First-principles data

When ZrAgZnIn (Pmmm, no. 47) is calculated with r2SCAN, the heat of formation is -0.21 eV/atom.

When Li₃NdEr₂Se₆ (C2/m, no. 12) is calculated with r2SCAN, the heat of formation is -1.94 eV/atom.

Measurements on MoF5 (C2/m) find a formation enthalpy of -1387 kJ/mol (alkaline hydrolysis calorimetry). When MoF5 (C2/c) is calculated with r2SCAN+U+rVV10, the heat of formation is -2.56 eV/atom.

We ran r2SCAN on HfNbMo₂ (Fm3̄m, no. 225) and found that its heat of formation is -0.03 eV/atom.

We ran r2SCAN on Y3Pd8In (R3m) and found that its heat of formation is -0.76 eV/atom.

We ran r2SCAN on Ca₂Au₃Al₄Sn (P4̄m2, no. 115) and found that its heat of formation is -0.59 eV/atom.

Measurements on MnTiO3 (R-3) find a formation enthalpy of -1355.6 kJ/mol (298 K). When MnTiO₃ (C2/m, no. 12) is calculated with r2SCAN+U, the heat of formation is -2.76 eV/atom.

When Y₂Sc₂Ga₂O (I4/mmm, no. 139) is calculated with r2SCAN, the heat of formation is -1.46 eV/atom.